Formula, Symmetry, System, Method, Remark, Result, measured
Hf2Zr2C, P4mm, 2 + 2 superlattice, PET-OMAD-S (machine-learned potential), -, Hill-averaged shear modulus G_H 61.73 GPa; VRH Young's modulus 159.6 GPa; Hill-averaged Poisson ratio 0.293; aggregate compressional wave velocity V_P 4.641 km/s; transverse sound velocity v_t of the polycrystalline aggregate 2.513 km/s; Debye temperature from elastic constants 314.4 K, -
Zr2CoNiGe2, Pmc2_1, "(1,1) superlattice", SevenNet-0 (machine-learned potential), -, Hill-averaged shear modulus G_H 42.73 GPa; VRH Young's modulus 117.5 GPa; maximum phonon frequency at Γ (simulation cell) 240.0 cm⁻¹; Hill-averaged Poisson ratio 0.375; aggregate compressional wave velocity V_P 5.225 km/s; transverse sound velocity v_t of the polycrystalline aggregate 2.339 km/s, -
Ag2AlFeCl6I2, P1, "(1,1) superlattice", MACE-MPA-0 (machine-learned potential), doubtful: it relaxed to a cell whose proportions differ from the given one's by over 8%, Hill-averaged shear modulus G_H 2.93 GPa; VRH Young's modulus 7.38 GPa; Hill-averaged Poisson ratio 0.258; aggregate compressional wave velocity V_P 1.763 km/s; transverse sound velocity v_t of the polycrystalline aggregate 1.007 km/s; Debye temperature from elastic constants 100.3 K, -
Ti2Ta2C3, C2/m, -, PET-OMAD-S (machine-learned potential), -, Hill-averaged shear modulus G_H 135.4 GPa; VRH Young's modulus 337.5 GPa; maximum phonon frequency at Γ (simulation cell) 707.9 cm⁻¹; Hill-averaged Poisson ratio 0.246; aggregate compressional wave velocity V_P 6.345 km/s; transverse sound velocity v_t of the polycrystalline aggregate 3.683 km/s, -
Sr2MgZnP2F2, P-4m2, "(1,1) superlattice", WC, -, Hill-averaged shear modulus G_H 36.51 GPa; VRH Young's modulus 91.11 GPa; maximum phonon frequency at Γ (simulation cell) 376.0 cm⁻¹; median optical transition energy 4.460 eV; Hill-averaged Poisson ratio 0.248; aggregate compressional wave velocity V_P 5.158 km/s, -
CoFeAl4, P4/mmm, -, PET-OMat-S (machine-learned potential), -, Hill-averaged shear modulus G_H 67.67 GPa; VRH Young's modulus 173.7 GPa; single-crystal elastic constant C11 167.5 GPa; single-crystal elastic constant C12 128.9 GPa; single-crystal elastic constant C13 107.7 GPa; single-crystal elastic constant C33 177.9 GPa, -
ZrNbFe, Pmmn, 2 + 2 superlattice, MACE-MPA-0 (machine-learned potential), -, Hill-averaged shear modulus G_H 23.56 GPa; VRH Young's modulus 67.37 GPa; Hill-averaged Poisson ratio 0.429; aggregate compressional wave velocity V_P 4.936 km/s; transverse sound velocity v_t of the polycrystalline aggregate 1.735 km/s; Debye temperature from elastic constants 228.5 K, -
Sc4SbAsS2, R-3m, "(1,1) superlattice", PET-OMat-S (machine-learned potential), -, Hill-averaged shear modulus G_H 49.45 GPa; VRH Young's modulus 123.5 GPa; single-crystal elastic constant C11 141.0 GPa; single-crystal elastic constant C12 44.12 GPa; single-crystal elastic constant C13 58.21 GPa; single-crystal elastic constant C33 134.9 GPa, -
AgGaS2 (silver gallium sulfide), P-4m2, -, optPBE-vdW, -, Hill-averaged shear modulus G_H 19.22 GPa; VRH Young's modulus 52.03 GPa; single-crystal elastic constant C11 95.97 GPa; single-crystal elastic constant C12 26.64 GPa; single-crystal elastic constant C13 50.36 GPa; single-crystal elastic constant C33 89.53 GPa, "AgGaS2 (I-42d): shear modulus 19 GPa, Young's modulus 52 GPa"
NbVReMoB4, Amm2, "(2,2) superlattice", PET-OMAD-S (machine-learned potential), -, Hill-averaged shear modulus G_H 172.2 GPa; VRH Young's modulus 427.2 GPa; Hill-averaged Poisson ratio 0.240; aggregate compressional wave velocity V_P 7.191 km/s; transverse sound velocity v_t of the polycrystalline aggregate 4.205 km/s; Debye temperature from elastic constants 644.4 K, -
BaSrCa2Ag2, C2/m, "(2,2) superlattice", MACE-MPA-0 (machine-learned potential), -, Hill-averaged shear modulus G_H 10.60 GPa; VRH Young's modulus 27.01 GPa; Hill-averaged Poisson ratio 0.274; aggregate compressional wave velocity V_P 2.932 km/s; transverse sound velocity v_t of the polycrystalline aggregate 1.636 km/s; Debye temperature from elastic constants 163.6 K, -
Cs2CAs2, C2/m, -, PET-OMAD-S (machine-learned potential), -, Hill-averaged shear modulus G_H 5.40 GPa; VRH Young's modulus 13.95 GPa; maximum phonon frequency at Γ (simulation cell) 1097 cm⁻¹; Hill-averaged Poisson ratio 0.293; aggregate compressional wave velocity V_P 2.232 km/s; transverse sound velocity v_t of the polycrystalline aggregate 1.208 km/s, -
TaCo4Cu, F-43m, -, MACE-MPA-0 (machine-learned potential), -, Hill-averaged shear modulus G_H 86.91 GPa; VRH Young's modulus 230.8 GPa; single-crystal elastic constant C11 323.0 GPa; single-crystal elastic constant C12 173.5 GPa; single-crystal elastic constant C44 96.12 GPa; maximum phonon frequency at Γ (simulation cell) 349.7 cm⁻¹, -
IrSnSe, P2_1/c, -, PET-OMat-S (machine-learned potential), -, Hill-averaged shear modulus G_H 68.43 GPa; VRH Young's modulus 171.2 GPa; Hill-averaged Poisson ratio 0.251; aggregate compressional wave velocity V_P 4.460 km/s; transverse sound velocity v_t of the polycrystalline aggregate 2.572 km/s; Debye temperature from elastic constants 308.8 K, -
Pt4CoNi, P4/mmm, "(1,1) superlattice", EAM (force field), -, Hill-averaged shear modulus G_H 68.33 GPa; VRH Young's modulus 187.5 GPa; Hill-averaged Poisson ratio 0.372; aggregate compressional wave velocity V_P 4.270 km/s; transverse sound velocity v_t of the polycrystalline aggregate 1.928 km/s; Debye temperature from elastic constants 271.7 K, -
HfMn2AsP, P4/mmm, 1 + 1 superlattice, PET-OMat-S (machine-learned potential), -, Hill-averaged shear modulus G_H 70.71 GPa; VRH Young's modulus 188.2 GPa; Hill-averaged Poisson ratio 0.331; aggregate compressional wave velocity V_P 5.480 km/s; transverse sound velocity v_t of the polycrystalline aggregate 2.757 km/s; Debye temperature from elastic constants 381.2 K, -
Zr2Ta2FeCo, P422, "(2,2) superlattice", MACE-MPA-0 (machine-learned potential), -, Hill-averaged shear modulus G_H 43.65 GPa; VRH Young's modulus 120.1 GPa; Hill-averaged Poisson ratio 0.375; aggregate compressional wave velocity V_P 4.515 km/s; transverse sound velocity v_t of the polycrystalline aggregate 2.018 km/s; Debye temperature from elastic constants 263.5 K, -
TaNbMo8, P4/n, 2 + 2 superlattice, SevenNet-0 (machine-learned potential), -, Hill-averaged shear modulus G_H 33.91 GPa; VRH Young's modulus 97.02 GPa; Hill-averaged Poisson ratio 0.430; aggregate compressional wave velocity V_P 5.128 km/s; transverse sound velocity v_t of the polycrystalline aggregate 1.792 km/s; Debye temperature from elastic constants 238.8 K, -
Mg4ZnHgAs4, P3m1, "(1,1) superlattice", PBEsol, -, Hill-averaged shear modulus G_H 26.37 GPa; VRH Young's modulus 69.05 GPa; single-crystal elastic constant C11 104.1 GPa; single-crystal elastic constant C12 49.37 GPa; single-crystal elastic constant C13 34.22 GPa; single-crystal elastic constant C33 100.5 GPa, -
Nb2Fe, I4/mmm, -, PBEsol, -, Hill-averaged shear modulus G_H 41.97 GPa; VRH Young's modulus 117.6 GPa; single-crystal elastic constant C11 257.2 GPa; single-crystal elastic constant C12 192.8 GPa; single-crystal elastic constant C13 163.6 GPa; single-crystal elastic constant C33 243.4 GPa, -
TaTiCo6, I4mm, "(1,1) superlattice", MACE-MPA-0 (machine-learned potential), -, Hill-averaged shear modulus G_H 81.62 GPa; VRH Young's modulus 215.0 GPa; maximum phonon frequency at Γ (simulation cell) 249.9 cm⁻¹; Hill-averaged Poisson ratio 0.317; aggregate compressional wave velocity V_P 5.517 km/s; transverse sound velocity v_t of the polycrystalline aggregate 2.854 km/s, -
Cu2CrSbTe4, R-3m, "(1,1) superlattice", MACE-MPA-0 (machine-learned potential), -, Hill-averaged shear modulus G_H 7.43 GPa; VRH Young's modulus 20.82 GPa; single-crystal elastic constant C11 40.27 GPa; single-crystal elastic constant C12 15.35 GPa; single-crystal elastic constant C13 34.79 GPa; single-crystal elastic constant C33 138.3 GPa, -
galena (lead sulfide), Fm-3m, -, SevenNet-0 (machine-learned potential), -, Hill-averaged shear modulus G_H 22.78 GPa; VRH Young's modulus 59.26 GPa; single-crystal elastic constant C11 110.3 GPa; single-crystal elastic constant C12 19.13 GPa; single-crystal elastic constant C44 13.76 GPa; Hill-averaged Poisson ratio 0.300, "shear modulus 33 GPa (cubic, 293 K, polycrystal average from single-crystal data), Young's modulus 84 GPa (cubic, polycrystal, 293 K), C11 127 GPa (galena, single crystal, 298 K), C12 29.8 GPa (300 K), C44 24.8 GPa (300 K), Poisson's ratio 0.27 (295 K, Voigt-Reuss-Hill average of measured elastic constants)"
ordered Mo3Mg0.5Cd0.5, Pm-3, "(1,1) superlattice", PBEsol, -, Hill-averaged shear modulus G_H 85.06 GPa; VRH Young's modulus 225.3 GPa; maximum phonon frequency at Γ (simulation cell) 359.7 cm⁻¹; Hill-averaged Poisson ratio 0.325; aggregate compressional wave velocity V_P 5.904 km/s; transverse sound velocity v_t of the polycrystalline aggregate 3.009 km/s, -
SiSe2 (silicon diselenide), I-42d, -, PET-MAD-S 1.6 (machine-learned potential), -, Hill-averaged shear modulus G_H 17.99 GPa; VRH Young's modulus 44.00 GPa; single-crystal elastic constant C11 49.06 GPa; single-crystal elastic constant C12 1.66 GPa; single-crystal elastic constant C13 25.38 GPa; single-crystal elastic constant C33 45.37 GPa, -
AuIn2Sn2Sb, P2/m, "(1,1) superlattice", PET-OMat-S (machine-learned potential), -, Hill-averaged shear modulus G_H 7.52 GPa; VRH Young's modulus 21.30 GPa; Hill-averaged Poisson ratio 0.415; aggregate compressional wave velocity V_P 2.628 km/s; transverse sound velocity v_t of the polycrystalline aggregate 1.000 km/s; Debye temperature from elastic constants 110.0 K, -
TaWAs2, Pmc21, 1 + 1 superlattice, PET-OMat-S (machine-learned potential), -, Hill-averaged shear modulus G_H 72.38 GPa; VRH Young's modulus 188.8 GPa; maximum phonon frequency at Γ (simulation cell) 255.2 cm⁻¹; Hill-averaged Poisson ratio 0.304; aggregate compressional wave velocity V_P 4.564 km/s; transverse sound velocity v_t of the polycrystalline aggregate 2.420 km/s, -
Ti2TaMoCu2, P4mm, "(1,1) superlattice", EAM (force field), -, Hill-averaged shear modulus G_H 51.79 GPa; VRH Young's modulus 136.5 GPa; maximum phonon frequency at Γ (simulation cell) 248.5 cm⁻¹; Hill-averaged Poisson ratio 0.318; aggregate compressional wave velocity V_P 4.678 km/s; transverse sound velocity v_t of the polycrystalline aggregate 2.419 km/s, -
Ce2Se2BrCl, P-4m2, "(1,1) superlattice", SevenNet-l3i5 (machine-learned potential), -, Hill-averaged shear modulus G_H 25.20 GPa; VRH Young's modulus 65.76 GPa; maximum phonon frequency at Γ (simulation cell) 214.2 cm⁻¹; Hill-averaged Poisson ratio 0.305; aggregate compressional wave velocity V_P 3.880 km/s; transverse sound velocity v_t of the polycrystalline aggregate 2.056 km/s, -
AgPtB, P-3m1, "(4,4) superlattice", PET-OMat-S (machine-learned potential), -, Hill-averaged shear modulus G_H 28.21 GPa; VRH Young's modulus 79.58 GPa; Hill-averaged Poisson ratio 0.411; aggregate compressional wave velocity V_P 3.823 km/s; transverse sound velocity v_t of the polycrystalline aggregate 1.488 km/s; Debye temperature from elastic constants 210.2 K, -
ZrSnS2TeSe, Pc, "(2,2) superlattice", SevenNet-l3i5 (machine-learned potential), -, Hill-averaged shear modulus G_H 12.08 GPa; VRH Young's modulus 31.70 GPa; Hill-averaged Poisson ratio 0.312; aggregate compressional wave velocity V_P 3.037 km/s; transverse sound velocity v_t of the polycrystalline aggregate 1.586 km/s; Debye temperature from elastic constants 174.6 K, -
SrCaAg2AsP, P-3m1, "(2,2) superlattice", PET-OMAD-S (machine-learned potential), -, Hill-averaged shear modulus G_H 33.75 GPa; VRH Young's modulus 85.16 GPa; single-crystal elastic constant C11 139.5 GPa; single-crystal elastic constant C12 55.69 GPa; single-crystal elastic constant C13 32.92 GPa; single-crystal elastic constant C33 64.27 GPa, -